{"compound": "(AsCl4)(BrCl2)", "space_group": "P-421m", "method": "r²SCAN+D4", "atomic volume [Å³ per atom]": 31.1}
{"compound": "Li₂HfTaO₄", "space_group": "I4̄m2", "method": "DFT-r2SCAN", "atomic volume [Å³ per atom]": 9.6}
{"compound": "CsV3GeSb4", "space_group": "P6/mmm", "method": "DFT-r2SCAN", "atomic volume [Å³ per atom]": 27.0}
{"compound": "cubic RhSi", "space_group": "P2₁3", "experimental value": "RhSi (P21/c): volume = 13.04 Å³/atom (diffraction)", "method": "DFT-r2SCAN", "atomic volume [Å³ per atom]": 12.8}
{"compound": "Th₂Rh₃Ge₅", "space_group": "Ibam", "method": "DFT-r2SCAN", "atomic volume [Å³ per atom]": 18.5}
{"compound": "NaInSe2", "space_group": "R-3m", "experimental value": "volume = 23.79 Å³/atom (diffraction)", "method": "r²SCAN+rVV10", "atomic volume [Å³ per atom]": 23.6}
{"compound": "BeB₂O₄", "space_group": "Pna2₁", "method": "DFT-HSE06", "atomic volume [Å³ per atom]": 7.0}
{"compound": "Li₄Ge", "space_group": "I4/m", "method": "DFT-r2SCAN", "atomic volume [Å³ per atom]": 15.7}
{"compound": "BaTe2O7", "space_group": "C2/c", "method": "DFT-r2SCAN", "atomic volume [Å³ per atom]": 13.3}
{"compound": "CsAs₄O₆F", "space_group": "Pm", "method": "rev-vdW-DF2", "atomic volume [Å³ per atom]": 19.9}
{"compound": "TlCuO", "space_group": "I4̄", "method": "r²SCAN+rVV10", "atomic volume [Å³ per atom]": 18.1}
{"compound": "NbV₃O₄", "space_group": "P2", "method": "r²SCAN+U", "atomic volume [Å³ per atom]": 10.3}